DFT (LDA) predicts that trigonal Ge3Si [P3m1, #156] (under biaxial strain of +1.5% in the (0001) plane, other dimensions fixed) (remark: doubtful: the gap is so narrow that the bands may be crossed or inverted) has a computed minimum direct band gap of 0.121 eV.
DFT-PBE predicts that tetragonal Sc5In2N7 [I4/mmm, #139] (biaxially strained by -1% in the (110) plane) has a computed minimum direct band gap of 0.228 eV.
HSE06@PBE predicts that w-boron arsenide (biaxially strained by +2.4% in the (0001) plane) has a computed minimum direct band gap of 2.380 eV. In the lab, unstrained BAs (F-43m) shows a smallest direct gap of 4.12 eV (298 K, ellipsometry).
TPSS predicts that tetragonal Pb2ZrTiO6 (PZT 50/50) [I4mm, #107] has a computed minimum direct band gap of 2.668 eV.
DFT-PBE gives orthorhombic MgZn2O3 [Cmc21, #36] (biaxially strained by +1.5% in the (001) plane) a computed minimum direct band gap of 1.362 eV. When MgZn2O3 (alloy, P63mc) is measured, the band gap is 3.99 eV (film, optical transmission).
GW (G0W0@PBE) predicts that zinc blende aluminum nitride (biaxially strained by -2% in the (111) plane) has a computed minimum direct band gap of 5.964 eV. In experiments on AlN (F-43m), the smallest direct gap is 5.93 eV (film, spectroscopic ellipsometry).
DFT-PBEsol predicts that Ga2AlAs3 [Imm2] (+4.5% biaxial strain in the (001) plane) has a computed minimum direct band gap of 0.247 eV.
DFT-PBE predicts that hexagonal LiBaAs [P-6m2, #187] (biaxially strained by +2.4% in the (0001) plane) has a computed minimum direct band gap of 0.547 eV.
HSEsol gives calcite-type gallium borate a computed minimum direct band gap of 6.117 eV.
HSE06@PBE predicts that SnMgO2 [P4mm] has a computed minimum direct band gap of 2.944 eV.
GW (G0W0@LDA) predicts that MgZnO2 [P-6m2] has a computed minimum direct band gap of 4.123 eV. In experiments on MgZnO2 (alloy, P63mc), the band gap is 4.5 eV (film).
B3LYP predicts that tetragonal ScNbO4 (scandium niobate) [P-4m2, #115] has a computed minimum direct band gap of 3.708 eV. As measured, ScNbO4 (monoclinic wolframite-type, P2/c) has a band gap of 4.8 eV (powder, UV-vis diffuse reflectance).
LDA (VWN)+SOC predicts that rock-salt PbS [Fm-3m] (at 2 GPa) has a computed minimum direct band gap of 0.172 eV. Experiment gives PbS (rocksalt, Fm-3m) at ambient pressure a smallest direct gap of 0.41 eV (300 K, direct).
DFT-PBE gives Hg2Zn3S4Se [Imm2] (+3% shear strain between [100] and [010]) a computed minimum direct band gap of 0.360 eV.
DFT-PBEsol predicts that monoclinic GeSi2 [Cm, #8] has a computed minimum direct band gap of 0.442 eV.
DFT (LDA) predicts that monoclinic GaAl7P8 [Pm, #6] (uniaxial strain ε = +1% along [010]) has a computed minimum direct band gap of 1.620 eV.